Simulation summary

[HSE06] Mg3HgTe4 in P-43m: theoretical min. direct gap = 1.99 eV, theoretical SOC-corrected band gap = 1.70 eV
[HSE06] stannous sulfate (SnSO4) in Pnma: theoretical min. direct gap = 5.49 eV
[HSE06] ScWN3 in I4/m: theoretical min. direct gap = 2.30 eV
[HSE06] Ag4HgGe2S7 in Cc: theoretical min. direct gap = 1.68 eV
[HSE06] Zn(NH2)2 in I-42d: theoretical min. direct gap = 3.82 eV, theoretical density = 2.23 g/cm³, E_compound − E_competing phases = 11 meV per atom [experimental value: Zn(NH2)2 (phase not stated): density 2.13 g/cm³ (powder, 298 K, amorphous)]
[r²SCAN] GaRhSe3 in Pnma: theoretical min. direct gap = 1.42 eV
[HSE06] Al4Nb3O14 in P-1: theoretical min. direct gap = 4.08 eV
[HSE06] CaZnGa4O8 in F-43m: theoretical min. direct gap = 4.35 eV
[HSE06] LaAcN2 in Pmn2_1: theoretical min. direct gap = 1.60 eV, theoretical SOC-corrected band gap = 1.32 eV
[HSEsol] BeAl2SnN4 in Pmn2_1: theoretical min. direct gap = 3.96 eV, theoretical density = 4.71 g/cm³, E_compound − E_competing phases = 43 meV per atom
[HSE06] TlZnInF6 in Pnma: theoretical min. direct gap = 5.71 eV, theoretical SOC-corrected band gap = 5.62 eV
[HSE06] K2HfO3 in Pnma: theoretical min. direct gap = 5.20 eV
[HSE06] Ac2AlP3 in Pnma: theoretical min. direct gap = 0.42 eV
[HSE06] Sr2MgCdAs2Se in P2/m: theoretical min. direct gap = 1.86 eV, theoretical SOC-corrected band gap = 1.76 eV
[HSE06] gallium selenide (GaSe) in P-6m2: theoretical min. direct gap = 1.64 eV [experimental value: smallest direct gap 2.03 eV (ε, single crystal, optical absorption)]
[HSE06] BiInS in C2/m: theoretical min. direct gap = 0.79 eV, theoretical SOC-corrected band gap = 0.20 eV
[HSE06] Sr2AlO2N in Pnma: theoretical min. direct gap = 3.75 eV, theoretical SOC-corrected band gap = 3.75 eV, theoretical density = 4.53 g/cm³, E_compound − E_competing phases = 121 meV per atom
[HSE06] delafossite LuAgO2 in R-3m: theoretical min. direct gap = 4.37 eV, theoretical SOC-corrected band gap = 3.47 eV
[HSE06] NaDyTi2O6 in Pmn2_1 (remark: 4f levels left out): theoretical min. direct gap = 4.14 eV
[HSE06] In2SnO5 in Pnma: theoretical min. direct gap = 2.65 eV, theoretical SOC-corrected band gap = 2.51 eV
[HSEsol] Ca2PdSn(SO4)6 in R3: theoretical min. direct gap = 3.12 eV, theoretical SOC-corrected band gap = 3.03 eV, theoretical density = 3.09 g/cm³, E_compound − E_competing phases = 23 meV per atom
[HSE06] AgBe2InTe4 in I-4: theoretical min. direct gap = 1.66 eV, theoretical SOC-corrected band gap = 1.38 eV
[HSE06] Sc2Ga4O9 in P-3c1: theoretical min. direct gap = 5.67 eV, theoretical SOC-corrected band gap = 5.53 eV
[HSE06] potassium triniobate (KNb3O8) in P2_1/m: theoretical min. direct gap = 4.28 eV, theoretical SOC-corrected band gap = 3.95 eV, theoretical density = 4.09 g/cm³, E_compound − E_competing phases = 27 meV per atom [experimental value: KNb3O8 (Cmcm): band gap 3.7 eV (powder)]
[HSE06] K2Sc3InSe6 in C2/m: theoretical min. direct gap = 2.38 eV, theoretical SOC-corrected band gap = 1.71 eV
[HSE06] CsBaSb in Pnma: theoretical min. direct gap = 1.89 eV, theoretical SOC-corrected band gap = 1.84 eV
[HSE06] RuVO2F6 in Amm2: theoretical min. direct gap = 2.59 eV, theoretical SOC-corrected band gap = 2.55 eV
[HSE06] Li2CdSiSe4 in Pmn2_1: theoretical min. direct gap = 3.00 eV, theoretical SOC-corrected band gap = 2.91 eV
[HSE06] Mg3BSb3 in P6_3/m: theoretical min. direct gap = 1.98 eV, theoretical SOC-corrected band gap = 1.29 eV
[HSE06] CsLiCa2Re2O10 in P4/nmm: theoretical min. direct gap = 3.22 eV
[HSE06] InAl3O6 in R3: theoretical min. direct gap = 5.61 eV
[r2SCAN+U+rVV10] inverse spinel copper(II) gallate in Imma: theoretical min. direct gap = 2.11 eV